DFT results

| formula | symmetry | observed | functional | result |
|---|---|---|---|---|
| C8H5FeNO2S | P21/m | volume 12.27 Å³/atom (100 K, diffraction) | r2SCAN+rVV10 | cell volume per atom 11.8 Å³ per atom |
| LaAuSbS | R-3m | - | r2SCAN+rVV10 | density of states at the Fermi energy including spin-orbit interaction 0.24 per eV per atom |
| Sr2Am(PO4)2 | R-3m | - | DFT-r2SCAN | formation enthalpy -3.06 eV atom⁻¹ |
| Na2NHSO3 | Pccn | - | DFT-r2SCAN | average Na Bader charge 0.89 e; average N Bader charge -1.62 e; average H Bader charge 0.36 e; average S Bader charge 3.88 e; average O Bader charge -1.47 e |